Calculated properties

crystal; space group; case; measured; functional; remark; result
Hf3S5Se; -; 2D sheet, strained +0.75% along both in-plane axes; -; PBEsol; -; "hole effective mass (harmonic mean over directions) 0.234 m₀; strain energy 1.131 meV per atom; average in-plane stress (tensile positive) 0.707 N/m"
fluorite-type erbium dihydride; -; -; -; r2SCAN; -; net magnetic moment μ 0.86 μ_B/atom
NiCu2Al5; Pmm2; on the lattice of NiAg2Al5; -; PBEsol; -; theoretical bandgap energy 0.00 eV
TiPb2S6; P-3m1; +0.75% biaxial strain parallel to (0001); -; PBE+D3(BJ); -; "lattice parameter along the a axis 3.711 Å; cell parameter along the c axis 16.68 Å; ρ 5.463 g/cm3; average nearest-neighbor distance 2.607 Å; shortest Pb–neighbor distance in the first coordination shell 2.664 Å; longest Pb–neighbour distance in the first coordination sphere 2.669 Å"
BiRuO3; R3c; -; -; SevenNet-l3i5 (machine-learned potential); -; atomic volume 12.8 Å3/atom
KScHf2O6; Amm2; under 2.5 GPa; -; GLLB-SC; -; average electron effective mass 2.26 m₀
HfO2; P42/nmc; -1.6% biaxial strain in the (001) plane; unstrained HfO2 (monoclinic, P21/c): band gap = 5.7 eV; GW (G0W0 from PBE); -; theoretical bandgap energy 6.34 eV
HgAsSe2; R-3m; -; -; PET-OMat-S (machine-learned potential); -; "C44 5.69 GPa; Hill-averaged Poisson ratio 0.395; longitudinal wave speed c_L in a polycrystal 3.010 km s⁻¹; S-wave velocity of the polycrystalline material 1.255 km s⁻¹; θ_D from the mean sound velocity 146.8 K"
Hf3ZrS8; C2/m; +0.8% uniaxial strain parallel to [001]; -; PBE+D3(BJ); -; "lattice parameter along the a axis 13.11 Å; unit-cell parameter b 3.609 Å; cell parameter along the c axis 12.61 Å; ρ 5.614 g/cm3; average nearest-neighbor distance 2.544 Å; shortest S–neighbor distance in the first coordination shell 2.542 Å"
Zn2PF; P-6m2; -; -; r²SCAN+D3(BJ); -; N(E) within ~0.2 eV of E_F 0.054 states/eV per atom
La2ScFeO6; P4/mmm; -; -; LDA; -; "N(E) within ~0.2 eV of E_F 0.368 states/eV per atom; spin polarization near E_F -78.68 %; largest single-site spin moment (m_max) 1.849 μB"
kesterite copper zinc silicon selenide; -; -; Cu2ZnSiSe4 (orthorhombic wurtz-stannite, Pmn21): density = 5.22 g/cm³ (observed); r2SCAN; -; "lattice parameter along the a axis 5.559 Å; cell parameter along the c axis 10.94 Å; ρ 5.269 g/cm3; average nearest-neighbor distance 2.353 Å"
CdBe5Se6; P3m1; -; -; PBEsol; -; "ρ 4.709 g/cm3; average nearest-neighbor distance 2.252 Å; lattice parameter along the a axis 3.705 Å; cell parameter along the c axis 18.72 Å; average distance from the Be site to its 4 nearest neighbors 2.250 Å"
La2BiAlO6; P-6m2; -; -; PBE; -; atomic volume 16.1 Å3/atom
CrNbO4; Cmmm; spins alternating (001) planes; CrNbO4 (alloy, P42/mnm): band gap = 2.39 eV (UV-vis diffuse reflectance); HSE06; -; theoretical bandgap energy 2.34 eV
L12 scandium trialuminide; Pm-3m; -; -; r2SCAN; doubtful; mean carrier speed at the Fermi energy 8.159 10⁵ m/s